Calculated properties

Compound & Space group & Functional & Atomic volume [Å³ per atom] & experiment \\
\hline
Hg(NO3)2 & P-3, trigonal & r2SCAN+D4 & 12 & - \\
Ni2SiTe & R3m, rhombohedral & DFT (r2SCAN) & 16 & - \\
Hf12HgTl2Pb4B6Bi3 & P-6m2, hexagonal & r2SCAN+rVV10 & 21 & - \\
hexagonal gallium(II) telluride & - & HSE06+D3 & 29 & GaTe (C2/m): volume 29.94 Å³/atom (diffraction) \\